Calculated properties

Compound & Space group & System & Theory & Remark & Calculated smallest direct gap [eV] & observed \\
\hline
CdZnSc$_{4}$O$_{8}$ & F-43m, No. 216 & sheared by +1.5% between the [110] and [001] axes & PBEsol & - & 2.951 & - \\
Sc2GaAlN4 & Cm & -4.5% biaxial strain in the (001) plane & PBE & - & 1.668 & - \\
ScN & P6$_{3}$mc, No. 186 & in the unit cell of GaN & HSE06 & - & 4.377 & unstrained ScN (rock-salt, Fm-3m): smallest direct gap 2.1 eV \\
chernovite-(Y) (YAsO$_{4}$) & - & uniaxial ε_[100] = +1.6%, ε$_{⊥}$ = 0 & PBE0@PBE & - & 6.333 & - \\
CaTiO3 & Pm-3m & - & HSE06 & - & 3.832 & CaTiO3 (orthorhombic perovskite, Pnma): smallest direct gap 3.5 eV (Gamma-Gamma, approximate) \\
Sc$_{2}$SeTe$_{2}$ & - & free-standing 2D crystal, +3% in-plane uniaxial strain perpendicular to the shortest lattice vector, other dimensions fixed & HSE06 & - & 1.950 & - \\
Hf3Sn3N8 & R-3m & - & PBE & - & 2.051 & - \\
MgGa$_{2}$SiO$_{6}$ & P-6m2, No. 187 & - & HSE06 & - & 2.033 & - \\
Na$_{2}$HCl & R-3m, No. 166 & under biaxial strain of +1% in the (10-10) plane & HSE06@PBE & - & 5.076 & - \\
Cd$_{3}$Hg$_{3}$S$_{5}$Se & P3m1, No. 156 & - & r2SCAN & doubtful: the gap is so narrow that the bands may be crossed or inverted & 0.039 & - \\
rutile-type SiO$_{2}$ & - & uniaxial ε_[110] = +2.4%, ε$_{⊥}$ = 0 & GW (G0W0@PBE) & - & 7.410 & unstrained SiO2 (P42/mnm): optical gap 8.75 eV (single crystal, 290 K, optical absorption threshold) \\
Sc2O3 & R-3c & at 4 GPa & r2SCANh & - & 5.894 & Sc2O3 (cubic, Ia-3) at ambient pressure: band gap 6.0 eV \\
KLaHfSnO$_{6}$ & F-43m, No. 216 & - & HSE06@PBE & doubtful & 6.955 & - \\
ferroelectric LiNbO3 & R3c & started as Cc & vdW-DF-cx & - & 3.386 & smallest direct gap 3.9 eV (single crystal, 298 K, direct transition) \\
InAl2As2Sb & Cm & - & GW (G0W0@PBE) & - & 1.272 & - \\
B$_{2}$SbAs & Pm, No. 6 & - & HSE06@PBE & - & 1.375 & - \\